DFT (PBEsol) run on Pb2HgF6 (lead mercury fluoride) (No. 71) finished: atomic volume = 16 Å³ per atom
HISS run on A15 Nb3Ga finished: atomic volume = 17 Å³ per atom; vs experiment: volume = 17.21 Å³/atom (diffraction)
DFT (PBEsol) run on intermetallic Ta2MoMn (No. 123) finished: atomic volume = 15 Å³ per atom
r2SCAN+D3(BJ)-ATM run on ZrTaNbN (zirconium tantalum niobium nitride) (No. 129) finished: atomic volume = 15 Å³ per atom
DFT (r2SCAN) run on ordered Sn0.5Si0.5Pb2 (No. 8) finished: atomic volume = 37 Å³ per atom
SevenNet-0 (machine-learned potential) run on intermetallic Co3NiCu6 (No. 5) finished: atomic volume = 11 Å³ per atom
r2SCAN+rVV10 run on cabriite (Pd2CuSn) finished: atomic volume = 15 Å³ per atom
DFT (PBEsol) run on V7Mo2 (C2/m) finished: atomic volume = 13 Å³ per atom
DFT (r2SCAN) run on ordered InAs0.2Sb0.8 (No. 44) finished: atomic volume = 34 Å³ per atom
SG4 run on intermetallic Mo2V3Co (No. 166) finished: atomic volume = 13 Å³ per atom
DFT (PBEsol) run on Rh4MnNiSe12 (rhodium manganese nickel selenide) (No. 2) finished: atomic volume = 18 Å³ per atom
PET-OMat-S (machine-learned potential) run on Mg4S2SeTe (No. 99) finished: atomic volume = 21 Å³ per atom
DFT (PBEsol) run on In3Ga2As3Sb2 (No. 22) (remark: doubtful: it relaxed to a cell whose proportions differ from the given one's by over 8%) finished: atomic volume = 28 Å³ per atom
PET-OMAD-S (machine-learned potential) run on CdBe2SeS2 (Cc) finished: atomic volume = 18 Å³ per atom
DFT (PBEsol) run on ZrFe6Ge6 (P6/mmm) (remark: not the ground state) finished: atomic volume = 13 Å³ per atom; vs experiment: volume = 13.59 Å³/atom (diffraction)
OFR2 run on GeSeO (P31) finished: atomic volume = 21 Å³ per atom